DFT results

Rb2NaBi (P63/mmc) by r2SCAN+rVV10 (remark: without spin-orbit coupling) => calculated band gap 0.3 eV
WYB4 (Pbam, no. 55) by r2SCAN+rVV10 => formation energy -0.6 eV/atom
Bi6RhThO32N8 (Cm, no. 8), (20-1) slab by r2SCAN+rVV10 (remark: perhaps lowered by a distortion) => surface energy 0.4 J/m2
PbCa2F6 (P-6, no. 174) by r2SCAN+rVV10 => bulk modulus 99 GPa
Cu2NaSbSe4 (I-42m, no. 121) by r2SCAN+rVV10 => formation energy -0.4 eV/atom
tetragonal spinel V2CoO4 by r2SCAN+U => largest atomic moment 2.47 μB, magnetisation 0.16 T, lead of parallel spins over the best other order -55 meV per magnetic atom [experiment: V2CoO4 (cubic spinel, Fd-3m): ordered moment = 2.89 μB (for Co, 5 K, neutron powder diffraction); V2CoO4 (spinel, Fd-3m): saturation moment per atom = 0.171 μB (4 K)]
CsB4C2N3 (C2/c, no. 15) by DFT-r2SCAN => density 2.62 g/cm³, cohesive energy 6.43 eV/atom
Ni2As (P4/nmm, no. 129) by DFT-r2SCAN => formation energy -0.2 eV/atom